{"compound": "wurtzite copper(I) chloride", "space_group": "No. 186", "system": "+1.6% uniaxial strain along [1-100], other dimensions held", "method": "r²SCAN+D3(BJ)", "me* [m_e]": 0.27, "experimental value": "unstrained CuCl (F-43m): electron mass = 0.41 m_e"}
{"compound": "altaite (lead telluride)", "method": "DFT-PBEsol", "average volume per atom [A^3/atom]": 33.2, "experimental value": "volume = 33.36 Å³/atom (120 K, diffraction)"}
{"compound": "In7Sb", "space_group": "No. 187", "method": "TPSS", "computed E_gap [eV]": 0.00}
{"compound": "cubic perovskite lead metastannate", "method": "DFT-PBE", "average volume per atom [A^3/atom]": 14.0, "experimental value": "PbSnO3 (Fd-3m): volume = 15.39 Å³/atom (diffraction)"}
{"compound": "zirconium titanate (ZrTiO4)", "space_group": "No. 115", "system": "at 5 GPa", "method": "GW (G0W0 from PBE)", "computed E_gap [eV]": 3.87, "experimental value": "ZrTiO4 (alloy, Pbcn) at ambient pressure: band gap = 3.65 eV (diffuse reflectance at room temperature)"}
{"compound": "BaIn2", "space_group": "No. 129", "method": "DFT-PBEsol", "remark": "without LO-TO splitting", "ω_max(Γ) [1/cm]": 129}
{"compound": "boron carbide (B13C2)", "system": "+0.75% biaxial strain in the (10-10) plane", "method": "r²SCAN+rVV10", "mean density of states in a window of roughly ±0.4 eV centred on EF [states/eV per atom]": 0.201}
{"compound": "Al6N5P", "space_group": "No. 156", "method": "DFT-PBEsol", "ρ_calc [g/cm³]": 3.097, "average distance from each atom to its closest neighbor [Å]": 1.932, "unit-cell parameter a [Å]": 3.204, "c [Å]": 15.86, "first-shell ⟨d⟩ at the Al site [Å]": 1.923}
{"compound": "GeSi2N4", "space_group": "No. 9", "system": "+2% biaxial strain in the (001) plane", "method": "DFT-PBEsol", "unit-cell parameter a [Å]": 6.693, "b-axis length [Å]": 9.546, "c [Å]": 5.698, "ρ_calc [g/cm³]": 4.163, "average distance from each atom to its closest neighbor [Å]": 1.770, "shortest Ge–X distance (X in the first shell) [Å]": 1.837}
{"compound": "PdFeZn2", "space_group": "No. 123", "method": "rVV10", "mean density of states in a window of roughly ±0.2 eV centred on EF [states/eV per atom]": 0.502, "Fermi-surface average of vF [10⁵ m/s]": 4.573, "spin polarisation of the electronic states near the Fermi level [%]": -49.36, "largest on-site spin moment [Bohr magnetons]": 2.310}
{"compound": "Ti3Cr3C2N4", "space_group": "P3m1", "method": "TPSS", "remark": "doubtful", "net spin moment [μB per atom]": 0.56}
{"compound": "YNi2Ge2", "space_group": "I4/mmm", "method": "PET-OMat-S (machine-learned potential)", "remark": "without LO-TO splitting", "ω_max(Γ) [1/cm]": 258}
{"compound": "Hf5TiC2N4", "space_group": "P-3m1", "method": "DFT-PBEsol", "formation energy [eV atom⁻¹]": -1.66}
{"compound": "Cu4NF", "space_group": "No. 215", "method": "DFT-PBEsol", "average volume per atom [A^3/atom]": 13.4}
{"compound": "NbMoN2", "space_group": "No. 164", "system": "-2% biaxial strain in the (0001) plane", "method": "AM05", "mean density of states in a window of roughly ±0.2 eV centred on EF [states/eV per atom]": 0.372, "Fermi-surface average of vF [10⁵ m/s]": 6.364, "E(ε) − E(0) [meV/atom]": 18.93, "mean in-plane stress σ∥ (positive = tensile) [GPa]": -15.59}
{"compound": "RbLaTa2O7", "space_group": "P4/mmm", "system": "+3% biaxial strain in the (110) plane", "method": "DFT-r2SCAN", "unit-cell parameter a [Å]": 3.908, "c [Å]": 11.58, "ρ_calc [g/cm³]": 6.562, "average distance from each atom to its closest neighbor [Å]": 2.124, "shortest Ta–X distance (X in the first shell) [Å]": 1.794, "longest Ta bond length in the first coordination shell [Å]": 2.001, "experimental value": "unstrained RbLaTa2O7 (P4/mmm): a = 3.881, c = 11.121 Å (powder X-ray diffraction)"}
{"compound": "Cs2Zn3N2S", "space_group": "P6/mmm", "method": "DFT (LDA)", "harmonic mean of the directional hole effective masses [m_e]": 0.905}
{"compound": "TaNbSe3", "space_group": "P21/m", "system": "at 6 GPa", "method": "WC", "mean density of states in a window of roughly ±0.2 eV centred on EF [states/eV per atom]": 0.395}
{"compound": "InGa2N3", "space_group": "No. 8", "system": "-3% biaxial strain in the (001) plane, other dimensions held", "method": "DFT-PBEsol", "average distance from each atom to its closest neighbor [Å]": 1.935, "shortest In–X distance (X in the first shell) [Å]": 2.049, "longest In bond length in the first coordination shell [Å]": 2.104}
{"compound": "Sn3Ge3N8", "space_group": "Imm2", "method": "DFT-PBE", "computed E_gap [eV]": 0.55}
{"compound": "cubic SrRuO3", "space_group": "Pm-3m", "method": "CHGNet 0.3.0 (machine-learned potential)", "modulus of rigidity (Hill average) [GPa]": 44.34, "Young's modulus (Voigt–Reuss–Hill average) [GPa]": 121.5, "elastic modulus C11 [GPa]": 224.2, "elastic modulus C12 [GPa]": 121.3, "elastic modulus C44 [GPa]": 40.16, "Hill-averaged Poisson ratio": 0.370, "experimental value": "SrRuO3 (Pnma): shear modulus = 60.1 GPa (sound velocities), Young's modulus = 161 GPa (sound velocities), Poisson's ratio = 0.343 (polycrystal, 97% dense, ultrasonic pulse-echo)"}
{"compound": "nickel disilicide (NiSi2)", "space_group": "No. 225", "system": "+2% uniaxial strain along [111], other dimensions held", "method": "GFN1-xTB (tight binding)", "E(ε) − E(0) [meV/atom]": 1.751, "uniaxial tensile stress (negative in compression) [GPa]": 1.869}
{"compound": "CaSe", "space_group": "Fm-3m", "system": "on the lattice of CaS", "method": "GW (G0W0 from PBE)", "computed E_gap [eV]": 3.32, "experimental value": "unstrained CaSe (NaCl structure, Fm-3m): band gap = 3.85 eV (2 K, indirect, X-Gamma)"}
{"compound": "HfTiGe2Si2", "space_group": "C2", "system": "+1.6% uniaxial strain along [001]", "method": "DFT-r2SCAN", "longest Ti bond length in the first coordination shell [Å]": 3.374, "average Poisson strain [%]": -0.292}
{"compound": "CoCuAl2", "space_group": "No. 123", "system": "at 2 GPa", "method": "EAM (force field)", "average volume per atom [A^3/atom]": 13.1}
{"compound": "Mg14AlGa", "space_group": "No. 187", "method": "PET-MAD-S 1.6 (machine-learned potential)", "formation energy [eV atom⁻¹]": 0.00}
{"compound": "actinium nitride (AcN)", "space_group": "No. 186", "system": "+0.75% biaxial strain in the (0001) plane", "method": "DFT-PBEsol", "average volume per atom [A^3/atom]": 24.3}
{"compound": "PbSn3O8", "space_group": "No. 65", "method": "MACE-MPA-0 (machine-learned potential)", "K0 [GPa]": 159}
{"compound": "Fe5Co4Pt", "space_group": "No. 123", "method": "EAM (force field)", "remark": "doubtful: it relaxed to a cell whose proportions differ from the given one's by over 8%", "K0 [GPa]": 204}
{"compound": "zinc silicon nitride (ZnSiN2)", "space_group": "No. 156", "system": "at 9 GPa", "method": "DFT-PBE", "remark": "without LO-TO splitting", "ω_max(Γ) [1/cm]": 1028}
{"compound": "ScP", "space_group": "P63/mmc", "system": "on the lattice of TiP", "method": "DFT-PBEsol", "lowest zone-centre optic mode frequency (negative when imaginary) [1/cm]": 152.9}
{"compound": "GeSi5C6", "space_group": "No. 156", "method": "GFN1-xTB (tight binding)", "harmonic mean of the directional hole effective masses [m_e]": 0.944}